First-principles data

According to AM05, YScTa2O8 (space group No. 3) (under biaxial strain of -0.8% in the (001) plane) has a harmonic mean of the directional hole effective masses of 2.485 mₑ, a ΔE vs. the undeformed cell of 1.169 meV/atom and an average of the two in-plane principal stresses (tension taken as positive) of -1.974 GPa.
At the HSE06 level, ZrSiC2 (space group No. 186) shows a calculated minimum direct band gap of 1.269 eV.
According to PBEsol, AgLi7O4 (space group No. 8) (keeping the NaLi7O4 lattice) has a mean nearest-neighbour distance of 1.937 angstrom and a ⟨d⟩ from the Ag site to its 10 NNs of 2.413 angstrom.
According to SevenNet-l3i5 (machine-learned potential), K2ReF4Cl2 (space group No. 123) (under an applied pressure of 3 GPa) has an average volume per atom of 19.0 A^3/atom.
At the PET-OMat-S (machine-learned potential) level, BaTi2SnO6 (space group P4/mmm) shows an average volume per atom of 12.7 A^3/atom.
At the PBE level, K6TaNbO16 (space group No. 5) shows an average volume per atom of 16.0 A^3/atom.
According to LAK, VMoAs2 (space group P3m1) (remark: doubtful: it includes the strain energy of another functional's geometry) has a formation energy per atom of -0.29 eV atom⁻¹.
At the PBEsol level, MnFeCo2Ni4 (space group No. 12) shows a smallest first-neighbour distance of manganese of 2.462 angstrom and a longest Mn bond length in the first coordination shell of 2.476 angstrom.
According to rev-vdW-DF2, PbZnNCl (space group No. 156) (under biaxial strain of +3% in the (0001) plane) has a harmonic mean of the directional hole effective masses of 1.233 mₑ, a ΔE vs. the undeformed cell of 9.219 meV/atom and an average of the two in-plane principal stresses (tension taken as positive) of 2.325 GPa.
At the MS2 level, GeBi2Sb2Se7 (space group No. 156) shows a calculated band gap E_g of 0.24 eV.
According to PET-MAD-S 1.6+D3(BJ) (machine-learned potential), MgGeN2 (magnesium germanium nitride) (space group No. 156) (remark: without LO-TO splitting) has a top zone-centre optical mode of 859 1/cm.
At the rev-vdW-DF2 level, SiBr4 (tetrabromosilane) (space group No. 14) (under an applied pressure of 1 GPa) shows an average volume per atom of 29.9 A^3/atom. When SiBr4 (P21/c) at ambient pressure is measured, the volume is 33.91 Å³/atom (147 K, diffraction).
According to AM05, Sc3Al2BN6 (space group No. 156) has a CBM effective mass of 0.73 mₑ.
At the PBE level, B20 PtAl (space group P213) (at 9 GPa) (remark: doubtful) shows a density of states within about 0.2 eV of the Fermi energy of 0.155 states/eV per atom.
At the SevenNet-l3i5 (machine-learned potential) level, TiSiO4 (titanium orthosilicate) (space group No. 3) (+1.5% uniaxial deformation along [001]) (remark: without LO-TO splitting) shows a top zone-centre optical mode of 1097 1/cm.
At the optB88-vdW level, WReS2Se2 (space group No. 160) shows an average volume per atom of 19.8 A^3/atom.
According to r2SCAN, 2H-cuprous aluminate (space group No. 194) (remark: without LO-TO splitting) has a top zone-centre optical mode of 862 1/cm. In experiments on CuAlO2 (delafossite, R-3m), the highest zone-centre phonon is 767 cm⁻¹ (powder, Raman spectroscopy).
According to PBE, rocksalt zirconium monocarbide has an average volume per atom of 13.2 A^3/atom. When it is measured, the volume is 12.98 Å³/atom (298 K, diffraction).
According to r2SCAN, Lu8Te (space group No. 189) (-1% uniaxial deformation along [11-20]) has an a of 8.942 angstrom, a c-axis lattice parameter of 3.698 angstrom, a crystal density of 9.965 g/cc, a mean nearest-neighbour distance of 3.195 angstrom, a smallest first-neighbour distance of tellurium of 3.080 angstrom and a longest Te bond length in the first coordination shell of 3.698 angstrom. In experiments on unstrained Lu8Te (P-62m), a = 9, c = 3.687 Å (diffraction).
According to PBE, TiNbN2 (space group No. 74) has a crystal density of 6.858 g/cc, a mean nearest-neighbour distance of 2.148 angstrom, an a of 6.122 angstrom, a b-axis lattice constant of 8.683 angstrom and a c-axis lattice parameter of 6.150 angstrom.
At the PBEsol level, CaZn2P2 (space group P-3m1) (-1.5% biaxial strain in the (10-10) plane) shows a lowest zone-center optical phonon frequency (negative if imaginary) of 90.85 1/cm.
At the PET-OMAD-S+D3(BJ) (machine-learned potential) level, SbSBr (antimony sulfobromide) (space group No. 62) (under biaxial strain of -2% in the (010) plane) shows a ΔE vs. the undeformed cell of 3.257 meV/atom and an average of the two in-plane principal stresses (tension taken as positive) of -1.111 GPa.
According to PBE, LaCrGe3 (space group No. 194) (ferromagnetic (10-10) planes stacked antiferromagnetically) has an average volume per atom of 19.3 A^3/atom. Measurements on LaCrGe3 (P63/mmc) find a volume of 19.20 Å³/atom (295 K, diffraction).
At the PET-OMAD-S (machine-learned potential) level, Zn3MoN4 (space group Pm) shows an average volume per atom of 12.3 A^3/atom. In experiments on Zn3MoN4 (Pmn21), the volume is 12.33 Å³/atom (295 K, diffraction).